DFT results

[PET-OMat-S (machine-learned potential)] ordered BaZn0.5Mg0.5 (Imm2): V/N = 36.6 Å³ per atom
[GGA-PBEsol] SnTe3 (P4/nmm): V/N = 30.9 Å³ per atom
[r2SCAN meta-GGA] B2 FeRh (Pm-3m): V/N = 13.4 Å³ per atom [measured: volume 13.41 Å³/atom (diffraction)]
[GGA-PBEsol] ZnCdCa2Se4 (I-42m): V/N = 29.4 Å³ per atom
[SevenNet-0 (machine-learned potential)] CuPt12Ti3 (P4/mmm): V/N = 15.3 Å³ per atom
[GGA-PBEsol] AlCo5Ti4 (P4/mmm): V/N = 12.4 Å³ per atom
[r2SCAN meta-GGA] SnCd4STe2Se2 (C2/m): V/N = 25.5 Å³ per atom
[HSE06+D3] C14H16Cl2N2O6 (P-1), under an applied pressure of 1.5 GPa: V/N = 8.9 Å³ per atom [measured: C14H16Cl2N2O6 (P-1) at ambient pressure: volume 9.91 Å³/atom (180 K, diffraction)]